Calculated properties

BaO$_{6}$SrTi$_{2}$ [Amm2] / HSE06 / theoretical band gap 3.62 eV; vs measured: Ba0.5Sr0.5TiO3 (alloy, Pm-3m): optical gap 3.96 eV (film)
GaIn$_{3}$Se$_{3}$Te [P3m1] / PBE+D3(BJ) / theoretical band gap 0.27 eV
SeZn, (110) in-plane biaxial strain of -2.25% / HSE06@PBE / theoretical band gap 2.36 eV; vs measured: SeZn (F-43m): band gap 2.7 eV (p-type)
Cd$_{3}$SSe$_{2}$ [Cc] / HSE06@PBE / theoretical band gap 1.43 eV
In5As4Sb [I-4m2], +0.75% shear strain between [100] and [001] / HSE06 / theoretical band gap 0.29 eV
Ge3Si3N8 [R3], -3.6% biaxial strain in the (0001) plane / PBEsol+D3 / theoretical band gap 3.14 eV
O$_{7}$TaY$_{3}$ [Cmcm], (001) in-plane biaxial strain of +2% / HSE06@PBE / theoretical band gap 5.42 eV
ordered Mg$_{0.25}$Zn$_{0.75}$O [Amm2], +2.25% strain applied along the [001] axis / r²SCAN+D4 / theoretical band gap 1.65 eV; vs measured: Mg0.25Zn0.75O (alloy, P63mc): band gap 3.83 eV (film, optical absorption)